First-principles data

Task: estimate the PET-OMat-S (machine-learned potential) result for Ta8Ni3Pt intermetallic [I4/m].
Answer: volume 16 Å³/atom

In the lab, C4H8N2O4 (C2/m) at ambient pressure shows a volume of 9.35 Å³/atom (diffraction).
Q: What does r2SCAN+D3(BJ) give for C4H8N2O4 [C2/m] (pressurized to 2 GPa)?
A: The volume is 8 Å³/atom.